DFT results

When a Cd dopant on a Ca site in 6R-calcium disilicide [No. 166] (1 out of 8) is calculated with PBE, the density of states within about 0.4 eV of the Fermi level is 0.207 states/eV per atom.

When a Na2LiN3O6(010) slab [No. 44] (film thickness 15.4 Å) is calculated with HSE06@PBE, the computed smallest direct gap is 4.294 eV.

We ran HSEsol on a nanosheet of indium monosulfide (InS) [No. 194] (layer number N = 1) and found that its computed smallest direct gap is 2.837 eV. Measurements on bulk InS (Pnnm) find a smallest direct gap of 2.45 eV (single crystal, 290 K, electroreflectance).

We ran SevenNet-0 (machine-learned potential) on Sc2In2AlN5 [Imm2] (remark: without LO-TO splitting) and found that its highest zone-center phonon frequency is 578 cm-1.

We ran MACE-MPA-0 (machine-learned potential) on scandium tantalate (ScTaO4) [No. 36] and found that its highest zone-centre vibration of the computed cell is 955.6 cm⁻¹.

When a nanosheet of InGaSSe [No. 160] (layer number N = 1) is calculated with LDA, the cleavage energy is 0.2 J/m2.

We ran optB86b-vdW on a Ge3Si(11-20) slab [No. 156] (12.0 Å layer with hydrogen surface passivation) and found that its electron affinity is 3.7 eV.

When a neutral N vacancy (site 3 of 3) in Ga5AlN5P [No. 146] (24-atom simulation cell) is calculated with LDA, the computed widest gap near the Fermi level is 1.522 eV and the computed gap between filled and empty levels is 0.000 eV.